First-principles data

| Formula | Space group | System | Method | Remark | Result | measured |
|---|---|---|---|---|---|---|
| monoclinic C4H9PO4Se | Pc, no. 7 | - | r2SCAN+D3(BJ) | doubtful | mean electron effective mass 3.04 electron masses | - |
| orthorhombic IrB2 | Pmmn, no. 59 | under an applied pressure of 10 GPa | DFT (PBEsol) | - | reflectance at 589 nm 54.31 %; refractive index at 589 nm 2.215; extinction coefficient at 589 nm 3.009; refractive index at 193 nm 2.383; extinction coefficient at 193 nm 1.766 | - |
| hexagonal Hf2PbC | P63/mmc, no. 194 | - | DFT (PBEsol) | - | formation energy -0.71 eV per atom | - |
| monoclinic CaFeSi2O6 | C2/c, no. 15 | FM spin arrangement | LAK | - | net magnetic moment 0.40 μB per atom | - |
| orthorhombic PbHg2SSe2 | Cmc21, no. 36 | - | PET-MAD-S 1.6 (machine-learned potential) | without LO-TO splitting | highest zone-center phonon frequency 254 cm⁻¹ | - |
| 6H-SiC | P63mc | started as P63mc | r2SCAN meta-GGA | without LO-TO splitting | highest zone-center phonon frequency 955 cm⁻¹ | SiC (3-layer polytype, F-43m): highest zone-centre phonon = 795 cm⁻¹ (Raman) |
| hexagonal Mg4IrPtAl2 | P-6m2, no. 187 | - | WC+SOC | - | density of states within about 0.2 eV of the Fermi level 0.429 states/eV per atom | - |
| GeInGaTe4 | - | sheet, on the lattice of GeBiGaTe4 | HSE06 hybrid DFT | doubtful: this k-mesh is coarse for a metal | work function 5.41 eV | - |